Calculated properties

1. BaSc2S2Se2 (Cccm, #66): PBEsol (remark: without LO-TO splitting) highest zone-center phonon frequency 378 cm-1
2. In2Al3Sb5 (R3m): r2SCANh calculated smallest direct gap 1.422 eV
3. ScBi2SbS6 (P1, #1), under uniaxial strain of +2.4% in the [001] direction: PBEsol (remark: without LO-TO splitting) highest zone-center phonon frequency 331 cm-1
4. WPtHg (P4/nmm, #129), at the lattice parameters of WPtAg: HSE06 density of states within about 0.2 eV of the Fermi level 0.386 states/eV per atom
5. strontium metavanadate (C2/m, #12), external pressure of 6 GPa: r2SCAN+D3(BJ) volume 12.1 Å³/atom; vs measured: SrV2O6 (Pnma) at ambient pressure: volume = 12.49 Å³/atom (diffraction)
6. lead tetrafluoride (I4/mmm, #139), (001) in-plane biaxial strain of +1.5%, no out-of-plane cell relaxation: optB86b-vdW calculated band gap 1.95 eV
7. Y3PdIn2Al3 (P-62m, #189): LDA formation energy -0.72 eV/atom
8. Ga6NP4As (R3, #146): PBEsol transverse speed of sound in a polycrystal 3.407 km/s, elastic Debye temperature 424.4 K
9. K2HOCl (P21/m, #11), +2% strain along the [001] axis, no transverse cell relaxation: r2SCAN calculated band gap 4.43 eV
10. VPt5 (P4/mmm, #123): r2SCAN lowest optical phonon at the zone centre (negative if imaginary) 46.51 cm⁻¹
11. alpha-germanium telluride, +0.75% shear deformation between [0001] and [1-100]: optB88-vdW lowest optical phonon at the zone centre (negative if imaginary) 96.74 cm⁻¹
12. Ca3BeN2O (P4/mmm, #123): HSE06 calculated band gap 2.30 eV
13. CdSn2As2 (R-3m, #166), +3% shear deformation between [11-20] and [1-100]: HSE06 calculated band gap 0.00 eV
14. Nb2Al (I4/mcm, #140): mBEEF volume 17.0 Å³/atom
15. Cu2CdSnTe4 (I-42m, #121), under uniaxial strain of +0.8% in the [001] direction: revPBE0 volume 31.2 Å³/atom
16. Sc4CB (P2/m, #10): HSE06 formation energy -0.33 eV/atom